Simulation summary

When MgSn18S41 (space group P1) is calculated with r²SCAN+rVV10, the theoretical band gap is 1.17 eV.
We ran r²SCAN+rVV10 on Ag5SbPON (space group P1) and found that its formation energy is -0.39 eV per atom.
As measured, CrF3 (R-3c) has a bulk modulus of 29.2 GPa (high-pressure neutron powder diffraction). When CrF3 (space group R-3c) is calculated with r²SCAN+U, the bulk modulus is 45 GPa.
When rhombohedral In1 N5 Y4 (space group R3̄m) is calculated with HSE, the theoretical band gap is 1.64 eV.
We ran r²SCAN+U on monoclinic Fe1 La1 O6 Pb1 Sr1 (space group P2₁) and found that its volume is 13.5 Å³ per atom.
When tetragonal B1 H4 Hg1 (space group P4₂/mnm) is calculated with HSE, the theoretical least direct gap is 4.42 eV.
When the (301) face of orthorhombic strontium dibromide (SrBr₂) (space group Pnma) is calculated with r²SCAN, the surface energy is 0.17 J/m².
We ran r²SCAN on the (12-32) surface of Na3VO4·3H2O (space group R3) and found that its surface energy is 0.51 J/m².
We ran r²SCAN on orthorhombic O5 Ru2 Zn1 (space group Pmn2₁) and found that its density is 6.70 g/cm³, its energy above competing phases is 16 meV/atom, its cohesive energy is 4.82 eV/atom and its states at Fermi level is 0.29 per eV per atom.
We ran r²SCAN on monoclinic In1 S5 Ta1 Tl2 (space group Pc) and found that its net magnetic moment is 0.00 μB per atom.
When Ca3Y2Sb4 (space group P41) is calculated with r²SCAN, the volume is 30.0 Å³ per atom.
When monoclinic Co1 Fe1 N4 Sr4 (space group P2₁/m) is calculated with r²SCAN, the volume is 19.0 Å³ per atom.
When monoclinic N5 Nb2 Sr1 Ti1 (space group P2₁/m) is calculated with r²SCAN+rVV10, the volume is 13.1 Å³ per atom.
We ran r²SCAN on tetragonal Ga2 Mg1 O2 (space group I4₁/amd) and found that its formation energy is -1.55 eV per atom.
We ran r²SCAN on hexagonal N1 Ti3 (space group P6₂22) and found that its excess of the states just below the Fermi level over those just above is 33 % and its density of states on the side that has fewer is 0.36 per eV per atom.
When monoclinic Fe1 O6 Rh1 S1 (space group Pm) is calculated with r²SCAN+U+rVV10, the theoretical band gap is 0.00 eV.
When Y2TaO5 (space group P42/m) is calculated with r²SCAN, the density is 6.67 g/cm³, the energy above competing phases is 94 meV/atom and the cohesive energy is 7.31 eV/atom.
When the (101̄0) face of hexagonal manganous oxide (MnO) (space group P6₃/mmc) is calculated with r²SCAN+U, the ionization potential is 4.48 eV.
When monoclinic O8 W3 (space group P2/c) is calculated with r²SCAN+U, the volume is 12.2 Å³ per atom.
We ran r²SCAN on triclinic Cu2 Ge1 O5 Pd1 (space group P1̄) and found that its density is 6.73 g/cm³, its energy above competing phases is 28 meV/atom and its cohesive energy is 4.40 eV/atom.
We ran r²SCAN on BaZrSnO5 (space group C2/m) and found that its density is 6.37 g/cm³, its energy above competing phases is 86 meV/atom and its cohesive energy is 6.02 eV/atom.
When chalcopyrite MgSiAs2 (space group I-42d) is calculated with diffusion Monte Carlo on cohesion (with LDA's fixed nodes), the cohesive energy by diffusion Monte Carlo is 3.40 eV per atom.
We ran r²SCAN on the (301) face of orthorhombic Os1 Pa1 Y1 (space group Pnma) and found that its surface energy is 1.52 J/m².
We ran r²SCAN on monoclinic ordered KBa₃CrZr₀.₅Ti₀.₅Ru₂O₁₂ (space group C2/m) (remark: the magnetic order is undecided) and found that its largest atomic moment is 2.19 μB, its magnetisation is 0.00 T and its lead of parallel spins over the best other order is -217 meV per magnetic atom.